We ran PBEsol on FeCrV4 in P4/mmm (+2% isotropic strain within the (001) plane) and found that its lowest q = 0 optical phonon frequency ν_opt (minus sign if imaginary) is 105.7 cm⁻¹.

We ran BLYP on CoScH6 in R-3m and found that its E_form is -0.26 eV per atom.

When Sc3Na2CsSe6 in Cm is calculated with r2SCAN, the average nearest-neighbor distance at the 6-coordinate Cs site is 3.321 angstrom.

When RuCrTa2 in Fm-3m is calculated with PBEsol, the elastic tensor component C44 is 85.94 GPa, the Poisson's ratio (Voigt–Reuss–Hill average) is 0.313, the polycrystalline longitudinal sound velocity is 5.378 km s⁻¹, the transverse sound velocity vt of the polycrystalline aggregate is 2.805 km s⁻¹ and the Debye temperature from elastic wave velocities is 379.7 K.

We ran PBEsol+DMFT on LaTiP2 in R-3m (on the lattice of LaScP2) and found that its long-time d-shell moment in the paramagnet (maximum over sites) is 0.274 μB, its highest instantaneous on-site magnetic moment of the d electrons is 1.564 μB and its mass enhancement m*/m is 1.243.

When AlInPSb in Pm is calculated with PET-OMat-S (machine-learned potential), the transverse sound velocity vt of the polycrystalline aggregate is 2.514 km s⁻¹ and the Debye temperature from elastic wave velocities is 274.6 K.

When AuBiOSe in Cmme is calculated with PBEsol, the bulk modulus is 87 GPa.

When cubic perovskite caesium calcium chloride in Pm-3m is calculated with r2SCAN, the E_form is -2.61 eV per atom.

We ran r2SCAN on AlIrTaLi in F-43m (+3% isotropic strain within the (001) plane) and found that its theoretical energy band gap is 0.49 eV.

We ran DD-r²SCANH on SO2 in P21 and found that its theoretical Eg (direct) is 7.974 eV.

When gray tin (elemental tin) is calculated with SG4, the atomic volume is 34.8 Å3/atom. When it is measured, the volume is 34.19 Å³/atom (diffraction).

When wurtzite GaAs in P63mc is calculated with HSE06, the unit-cell edge length a is 4.007 angstrom, the c is 6.599 angstrom, the theoretical density is 5.236 g/cm^3, the average nearest-neighbor distance is 2.458 angstrom, the minimum first-shell coordination distance d_min of Ga is 2.458 angstrom and the longest Ga bond length in the first coordination shell is 2.469 angstrom. As measured, GaAs (P63mc) has a = 3.989, c = 6.564 Å (powder). As measured, GaAs (cubic, F-43m) has a density of 5.31 g/cm³ (298 K).

We ran r2SCAN on ZrVAg in P4/nmm (at 5 GPa) and found that its density of states within about 0.2 eV of the Fermi energy is 0.775 states/eV per atom.

When Zr2V3Ir in R-3m is calculated with r2SCAN, the basal-plane resistivity due to electron-phonon scattering at 300 K is 20.67 uOhm cm, the 300 K lattice-scattering resistivity along c is 17.34 uOhm cm, the total EPC strength λ is 0.172 and the electron mean free path at 300 K is 13.14 nm.

When Zn2NbTi3 in P4/mmm is calculated with PBEsol, the bulk modulus is 125 GPa.

We ran PBEsol on inverse perovskite PbSr3O (+2% isotropic strain within the (110) plane) and found that its theoretical energy band gap is 0.00 eV.